Calculated properties

Q: What does r2SCAN give for AlB2-type TaB2 [P6/mmm] (-1% biaxial strain in the (11-20) plane)?
A: The mean density of states in a window of roughly ±0.2 eV centred on E_F is 0.309 states/eV per atom, the average electron speed at the Fermi level is 9.255 10⁵ m/s, the direction-averaged Drude plasma frequency is 9.426 eV, the direction-averaged ρλ is 5.743 10⁻¹⁶ Ω m², the E(ε) − E(0) is 3.802 meV/atom and the mean in-plane normal stress in the tension-positive convention is -6.790 GPa.

Q: What does WC give for ZrInN2 [P4/nmm] (2 + 2 superlattice)?
A: The formation energy is -0.80 eV atom⁻¹.

Task: estimate the vdW-DF-cx result for Ta3Sb [Pm-3n].
Answer: mean density of states in a window of roughly ±0.2 eV centred on E_F 0.356 states/eV per atom

Task: estimate the WC result for TiSiC2 [R3m] (+2% isotropic strain within the (0001) plane).
Answer: E(ε) − E(0) 10.95 meV/atom and mean in-plane normal stress in the tension-positive convention 7.450 GPa

Task: estimate the PBEsol result for ordered Hf0.5Zr0.5C [I41/amd].
Answer: mean density of states in a window of roughly ±0.2 eV centred on E_F 0.143 states/eV per atom

Task: estimate the r2SCAN result for HfVWC2 [R3m].
Answer: calculated band gap 0.00 eV

Q: What does Tersoff (force field) give for hexagonal GaN (-0.75% isotropic strain within the (0001) plane)?
A: The E(ε) − E(0) is 1.704 meV/atom and the mean in-plane normal stress in the tension-positive convention is -3.229 GPa.

Task: estimate the LDA result for YScIn2N4 [P4mm].
Answer: formation energy -1.08 eV atom⁻¹

Task: estimate the PBEsol result for L12 Pt3Sc [Pm-3m].
Answer: mean density of states in a window of roughly ±0.2 eV centred on E_F 0.674 states/eV per atom, average electron speed at the Fermi level 3.917 10⁵ m/s, VRH shear modulus G 108.9 GPa, VRH-averaged elastic modulus E 281.8 GPa, elastic tensor component C11 334.2 GPa and elastic tensor component C12 174.5 GPa

Q: What does PBEsol give for MgZnO2 [P-4m2] (+1.6% biaxial strain in the (100) plane)?
A: The c lattice constant is 4.553 angstrom, the volumetric mass density is 4.200 g cm⁻³, the average nearest-neighbor distance is 1.980 angstrom, the shortest Zn–X distance (X in the first shell) is 1.988 angstrom, the longest Zn bond length in the first coordination shell is 1.993 angstrom and the strain perpendicular to the (100) plane is -1.423 %.

Q: What does GFN1-xTB (tight binding) give for ε-Ti2N?
A: The volume per atom is 12.3 Å³ per atom.
In the lab, Ti2N (P42/mnm) shows a volume of 12.37 Å³/atom (diffraction).

Task: estimate the PBEsol result for AlB2-type TiB2 [P6/mmm].
Answer: phonon-induced electrical resistivity parallel to the basal plane at room temperature 5.989 uOhm cm, ρ_c (phonon-limited, 300 K) 7.555 uOhm cm, total EPC strength λ 0.113 and mean free path l_e of conduction electrons at room temperature 41.30 nm
Experimentally, it has a resistivity of 6.6 μΩ cm (single crystal, 298 K, four-point ac impedance) and a resistivity of 6.5 μΩ cm (single crystal, along c, 293 K).

Q: What does GLLB-SC give for cubic BAs (5 GPa)?
A: The calculated band gap is 1.68 eV.
Experiment gives BAs (cubic (zinc blende), F-43m) at ambient pressure a band gap of 1.82 eV (single crystal, 300 K, UV-visible absorption).

Q: What does LDA give for zinc blende ZnSe (+1% isotropic strain within the (110) plane)?
A: The E(ε) − E(0) is 1.637 meV/atom and the mean in-plane normal stress in the tension-positive convention is 1.163 GPa.

Q: What does PBE give for periclase (MgO) (-1.2% isotropic strain within the (111) plane)?
A: The electron effective mass is 0.33 m₀.

Q: What does LDA give for MgCN2 [R-3m]?
A: The volume per atom is 10.4 Å³ per atom.

Task: estimate the PBE+D3(BJ) result for cubic HgTe [F-43m] (8 GPa).
Answer: volume per atom 31.0 Å³ per atom
In experiments on HgTe (F-43m) at ambient pressure, the volume is 33.50 Å³/atom (diffraction).

Q: What does r2SCAN give for bcc Li?
A: The intrinsic resistivity at 300 K is 9.9 uOhm cm.
As measured, Li (Im-3m) has a resistivity of 8.5 μΩ cm (bcc).

Task: estimate the rev-vdW-DF2 result for antifluorite Na2Te (under uniaxial strain of +1.6% in the [110] direction).
Answer: E(ε) − E(0) 0.526 meV/atom and uniaxial stress σ (positive in tension) 0.481 GPa

Q: What does PBEsol give for GaBAs2 [R3m] (remark: doubtful: the gap is so narrow that the bands may be inverted)?
A: The directional harmonic mean hole mass ⟨1/m_h*⟩⁻¹ is 0.139 m₀.

Task: estimate the PBEsol result for YScInN3 [P3m1].
Answer: static dielectric constant 45.4

Q: What does PBEsol give for Pd3Pb [Pm-3m] (remark: doubtful: the average over energy may be far from the value at the Fermi level itself, and can even change the other way)?
A: The mean density of states in a window of roughly ±0.2 eV centred on E_F is 0.329 states/eV per atom.

Q: What does PBEsol give for Mg3BPb [Pm-3m]?
A: The volume per atom is 19.9 Å³ per atom.

Task: estimate the optB88-vdW result for CsCl-type YAu.
Answer: volume per atom 23.1 Å³ per atom
When it is measured, the volume is 22.54 Å³/atom (diffraction).